We ran PBE+D3(BJ) on Sb substituting for Pb (4-fold site) in PbZnSSe in P3m1 (1 in 8) and found that its lattice constant a is 3.909 Å, its lattice constant c is 15.08 Å, its mean distance from the doped site to its 4 nearest neighbours is 2.693 Å and its change in volume per atom is -1.185 %.

We ran PBEsol on GeFe2O4 in I41/amd and found that its lattice constant a is 5.898 Å and its lattice constant c is 8.344 Å.

We ran PBE on Ga2AlP3 in C2/m and found that its lattice constant a is 20.17 Å, its lattice constant b is 3.888 Å, its lattice constant c is 6.857 Å and its β of the conventional cell is 109.0 °.

We ran PBEsol on Ti2PtAu in P4/mmm and found that its lattice constant a is 2.816 Å and its lattice constant c is 7.852 Å.

We ran PBE on ruthenium replacing iridium in Lu2IrAgBi2 in R3m (1 out of 4) and found that its lattice constant a is 4.753 Å, its lattice constant c is 23.28 Å, its mean distance from the doped site to its 8 nearest neighbours is 2.839 Å and its change in volume per atom is -0.111 %.

When V substituting for W in WMoSe2S2 in P-6m2 (1 in 4) is calculated with rev-vdW-DF2, the lattice constant a is 3.240 Å, the lattice constant c is 12.53 Å, the mean distance from the doped site to its 6 nearest neighbours is 2.379 Å and the change in volume per atom is -1.154 %.

When Cd6S3SeTe2 in P3m1 is calculated with PBE, the lattice constant a is 4.374 Å and the lattice constant c is 21.47 Å.

We ran PBE on Ce2SnSiO8 in I-4m2 and found that its lattice constant a is 7.177 Å and its lattice constant c is 6.654 Å.

We ran PBEsol on gallium replacing silicon in α-diplatinum silicide (1 out of 8) and found that its lattice constant a is 4.042 Å, its lattice constant c is 5.636 Å, its mean distance from the doped site to its 8 nearest neighbours is 2.511 Å and its change in volume per atom is 0.348 %.

When zinc replacing cobalt in Co4AlSiO8 in I-4m2 (1 out of 8) is calculated with PBE, the lattice constant a is 5.823 Å, the lattice constant c is 8.213 Å, the mean distance from the doped site to its 6 nearest neighbours is 2.104 Å and the change in volume per atom is 0.453 %.

We ran PBEsol on InGaPSb in R3m and found that its lattice constant a is 4.214 Å, its lattice constant c is 21.12 Å, its density is 5.174 g/cm³, its mean distance to the nearest neighbour is 2.552 Å and its shortest distance between two atoms is 2.512 Å.

When Co2PtCu4 in R3m (under -3.6% of biaxial strain in the (0001) plane) is calculated with PBEsol, the lattice constant a is 2.485 Å and the lattice constant c is 44.41 Å.

When cobalt replacing palladium (next to 4 Ni and 8 Pd) in Pd3Ni5 in Pm (x_Co = 8.33%) is calculated with PBEsol, the lattice constant a is 4.459 Å, the lattice constant b is 2.602 Å, the lattice constant c is 8.319 Å, the mean distance from the doped site to its 12 nearest neighbours is 2.591 Å and the change in volume per atom is -1.159 %.

When Zr2Ag in I4/mmm is calculated with PBE, the lattice constant a is 3.259 Å and the lattice constant c is 12.08 Å. Experiment gives it a = 3.246, c = 12.004 Å (diffraction).

When scandium replacing hafnium in Li2HfWO6 in R3 (1 out of 4) is calculated with PBE, the lattice constant a is 5.205 Å, the lattice constant c is 13.99 Å, the mean distance from the doped site to its 6 nearest neighbours is 2.116 Å and the change in volume per atom is 0.302 %.

We ran PBE on fluorite-type CoSi2 in Fm-3m and found that its lattice constant a is 5.359 Å, its density is 4.967 g/cm³, its mean distance to the nearest neighbour is 2.321 Å and its shortest distance between two atoms is 2.321 Å. As measured, it has a = 5.365 Å (fluorite, 298 K) and a density of 4.9 g/cm³ (cubic, 298 K).

When ordered Si0.5Ge0.5 in Pmma is calculated with r2SCAN, the lattice constant a is 3.922 Å, the lattice constant b is 3.926 Å, the lattice constant c is 5.548 Å, the density is 3.915 g/cm³, the mean distance to the nearest neighbour is 2.386 Å and the mean distance from Si to its 4 nearest neighbours is 2.386 Å.

When ordered Hf0.75Zr0.25O2 in P-4m2 is calculated with PBEsol, the lattice constant a is 3.570 Å and the lattice constant c is 10.31 Å.

We ran PBEsol on zinc replacing gallium (site 3 of 4) in ordered In0.2Ga0.8Sb in Cm (x_Zn = 12.5%) and found that its lattice constant a is 14.43 Å, its lattice constant b is 4.354 Å, its lattice constant c is 10.70 Å, its mean distance from the doped site to its 4 nearest neighbours is 2.601 Å and its change in volume per atom is -0.963 %.

When a sheet of WSeTe is calculated with PBEsol, the lattice constant a is 3.377 Å and the height between the outermost atoms is 3.489 Å.

We ran rev-vdW-DF2 on NiTe2 in C2/m (under -0.75% of biaxial strain in the (10-10) plane) and found that its lattice constant a is 6.810 Å, its lattice constant b is 3.808 Å and its lattice constant c is 5.083 Å.

We ran PBEsol on Ga5AlP3As3 in Pm and found that its lattice constant a is 6.799 Å, its lattice constant b is 3.926 Å, its lattice constant c is 9.613 Å, its density is 4.486 g/cm³, its mean distance to the nearest neighbour is 2.389 Å and its β of the conventional cell is 90.03 °.

We ran PBE+D3(BJ) on ordered In0.75Ga0.25Se in P3m1 and found that its lattice constant a is 3.960 Å and its lattice constant c is 16.71 Å.

We ran r2SCAN on CdBe4S3Se2 in Cm and found that its lattice constant a is 6.312 Å, its lattice constant b is 3.644 Å and its lattice constant c is 15.42 Å.